NbZr2C (Cmcm) by DFT-PBEsol => atomic volume 16.2 A^3/atom
NiCdGa intermetallic (Amm2) by PET-OMat-S (machine-learned potential) => atomic volume 17.6 A^3/atom
LiGaO2 (I-42d) by SevenNet-0 (machine-learned potential) => atomic volume 11.2 A^3/atom [measured: LiGaO2 (Pna21): volume 10.75 Å³/atom (diffraction)]
calcium beryllium zinc oxide (CaBeZn2O4) (I-42m) by DFT-PBEsol => atomic volume 10.7 A^3/atom